{"formula": "ordered Ge0.375Si0.625", "sg": "Cm", "case": "+1% axial strain in the [100] direction", "xc": "PBE", "calculated band gap [eV]": 0.53}
{"formula": "manganese niobium oxide MnNb2O6", "sg": "P42/mnm", "case": "keeping the MgNb2O6 lattice", "xc": "HSE06", "calculated band gap [eV]": 1.75}
{"formula": "NbP", "sg": "I41md", "case": "-3% biaxial strain in the (110) plane", "measured": "unstrained NbP (non-centrosymmetric tetragonal, I41md): band gap 0 eV (metallic, no gap)", "xc": "r2SCAN", "remark": "doubtful: the gap is so narrow that the bands may be crossed or inverted", "calculated band gap [eV]": 0.03}
{"formula": "cubic perovskite KNbO3", "case": "biaxial ε∥ = +0.75%, (001) plane", "xc": "HSE06@PBE", "remark": "doubtful: a single step from semilocal orbitals may not be sound here", "calculated band gap [eV]": 3.37}
{"formula": "fluorite-type BaF2", "measured": "band gap 10.59 eV (fluorite, low temperature)", "xc": "HSE06@PBE", "calculated band gap [eV]": 8.67}
{"formula": "sodium copper indium sulfide NaCuInS3", "sg": "Imm2", "xc": "TPSS", "calculated band gap [eV]": 0.00}
{"formula": "wurtzite InSb", "sg": "P63mc", "case": "-2% biaxial strain in the (0001) plane", "measured": "unstrained InSb (sphalerite, F-43m): band gap 0.18 eV (at Γ)", "xc": "PBEsol", "calculated band gap [eV]": 0.00}
{"formula": "SiO2", "sg": "P213", "measured": "SiO2 (phase not stated): band gap 9.0 eV (300 K)", "xc": "HSE06@PBE", "calculated band gap [eV]": 7.47}
{"formula": "MgPb3", "sg": "P-6m2", "xc": "RPBE", "calculated band gap [eV]": 0.00}
{"formula": "molybdenum chloride MoCl3", "case": "2D form", "xc": "HSE06@PBE", "remark": "not the ground state", "calculated band gap [eV]": 1.63}
{"formula": "rock-salt CsCl", "sg": "Fm-3m", "measured": "CsCl (Pm-3m): band gap 8.1 eV", "xc": "HSEsol", "calculated band gap [eV]": 5.99}
{"formula": "sodium ytterbium selenide NaYbSe2", "sg": "R-3m", "measured": "band gap 1.9 eV (optical absorption)", "xc": "PBE", "remark": "4f levels left out", "calculated band gap [eV]": 1.95}
{"formula": "ordered Ga0.25Al0.75N", "sg": "P3m1", "case": "+0.8% axial strain in the [0001] direction", "measured": "Ga0.25Al0.75N (alloy, wurtzite, P63mc): band gap 5.25 eV (film, 300 K, deep-UV photoluminescence)", "xc": "HSE06@PBE", "calculated band gap [eV]": 4.63}
{"formula": "Pd-Fe compound PdFe2", "sg": "Immm", "xc": "PBEsol", "calculated band gap [eV]": 0.00}
{"formula": "Cs2CuInCl6", "sg": "P-3m1", "xc": "PBE0", "calculated band gap [eV]": 3.72}
{"formula": "tetragonal BaTiO3", "case": "biaxial ε∥ = +0.5%, (100) plane", "measured": "unstrained BaTiO3 (P4mm): band gap 3.2 eV", "xc": "GW (G₀W₀@PBE)", "calculated band gap [eV]": 3.37}
{"formula": "NbTeF2", "sg": "P4/mmm", "xc": "SCAN", "calculated band gap [eV]": 0.00}
{"formula": "Cu2O", "sg": "Pn-3m", "measured": "band gap 2.2 eV (0 K)", "xc": "r2SCAN+rVV10", "calculated band gap [eV]": 0.78}
{"formula": "InGaBSb3", "sg": "Cm", "case": "+2% uniaxial deformation along [010], cell otherwise fixed", "xc": "PBE", "calculated band gap [eV]": 0.00}
{"formula": "ordered Mg0.25Zn0.75O", "sg": "Pm-3m", "measured": "Mg0.25Zn0.75O (alloy, P63mc): band gap 3.83 eV (film, optical absorption)", "xc": "HSE03", "calculated band gap [eV]": 2.49}
{"formula": "Mg3Sb2", "sg": "P-3m1", "case": "+1.6% uniaxial strain along [0001], other dimensions held", "measured": "unstrained Mg3Sb2 (P-3m1): band gap 0.8 eV", "xc": "PBEsol0", "calculated band gap [eV]": 1.25}
{"formula": "B12GeC2", "sg": "Cm", "case": "-1.2% axial strain in the [001] direction", "xc": "PBEsol", "calculated band gap [eV]": 2.37}
{"formula": "yttrium indium nitride Y3InN4", "sg": "R-3m", "case": "-1.6% axial strain in the [0001] direction", "xc": "PBEsol", "calculated band gap [eV]": 0.86}
{"formula": "lead tin carbide PbSn2C3", "sg": "P3m1", "case": "-3% uniaxial deformation along [0001], cell otherwise fixed", "xc": "HSE06@PBE", "calculated band gap [eV]": 0.81}
{"formula": "gallium aluminum oxide GaAlO3", "sg": "P21", "measured": "GaAlO3 (alloy, R-3c): band gap 6.45 eV (film, XPS energy-loss onset)", "xc": "HSE06@PBE", "calculated band gap [eV]": 5.18}
{"formula": "Sr4ZrTi3O12", "sg": "Pmmm", "case": "at 6 GPa", "xc": "HSE06", "calculated band gap [eV]": 3.62}
{"formula": "B1 TiO", "xc": "PBE", "calculated band gap [eV]": 0.00}
{"formula": "VTiCN", "sg": "P4/mmm", "case": "-2% axial strain in the [001] direction", "xc": "PBEsol", "calculated band gap [eV]": 0.00}
{"formula": "GeCSe4", "sg": "Cc", "case": "+1.12% [100]/[010] shear strain", "xc": "PBE", "calculated band gap [eV]": 1.20}
{"formula": "A15 V3Si", "case": "biaxial ε∥ = -0.5%, (111) plane", "measured": "unstrained V3Si (Pm-3n): band gap 0 eV (a metal, no gap)", "xc": "PBEsol", "calculated band gap [eV]": 0.00}
{"formula": "ordered Zr0.5Ti0.5O2", "sg": "I-4m2", "case": "biaxial ε∥ = -1%, (001) plane", "measured": "unstrained Zr0.5Ti0.5O2 (alloy, Pbcn): band gap 3.65 eV (diffuse reflectance at room temperature)", "xc": "LDA", "calculated band gap [eV]": 2.32}
{"formula": "TiWN2", "sg": "Pmm2", "xc": "HSE06", "calculated band gap [eV]": 0.00}